We ran r2SCAN meta-GGA on Hf2Zr2Tl3B3 in P3m1 and found that its calculated band gap is 0.00 eV.
When MgAl₆O₁₀ in No. 8 is calculated with HSE06 hybrid DFT, the calculated band gap is 5.53 eV.
When K₃Ag₃Bi₂ in No. 166 is calculated with DD-r²SCANH with spin-orbit coupling, the calculated band gap is 1.44 eV.
We ran r2SCAN meta-GGA on K₂PbO₂ in No. 2 and found that its calculated band gap is 2.22 eV.
We ran HSE06 hybrid DFT on CuMg₃AlS₅ in No. 160 and found that its calculated band gap is 1.11 eV.
When NaLiCaZrF8 in I-4 is calculated with HSE06 hybrid DFT, the calculated band gap is 8.60 eV.
When YMg₂ in No. 227 is calculated with r2SCAN meta-GGA, the calculated band gap is 0.00 eV.
When FeSi₂₂O₄₄(PO₄) in No. 1 is calculated with HSE06 hybrid DFT, the calculated band gap is 4.92 eV.
When Bi₂Zr₆O₁₅ in No. 4 is calculated with r2SCAN meta-GGA, the calculated band gap is 2.83 eV.
When In2P3N7 in P-421m is calculated with QSGW, the calculated band gap is 3.90 eV.
When N₃S₃F₃ in No. 148 is calculated with r²SCAN+rVV10, the calculated band gap is 4.35 eV.
We ran HSE06 hybrid DFT on K₂TiTe₃ in No. 12 and found that its calculated band gap is 1.35 eV.
We ran r²SCAN+U on RbKNaFeF₆ in No. 216 and found that its calculated band gap is 3.96 eV.
We ran HSE06 hybrid DFT on CaLa₅Si₁₂ON₂₁ in No. 1 and found that its calculated band gap is 4.45 eV.
In the lab, GeSe (Pnma) shows a band gap of 1.0 eV (single crystal, optical absorption). We ran HSE06 hybrid DFT on rhombohedral GeSe and found that its calculated band gap is 0.65 eV.
We ran r²SCAN+rVV10 on Os₃IrGaSi₃ in No. 146 and found that its calculated band gap is 0.28 eV.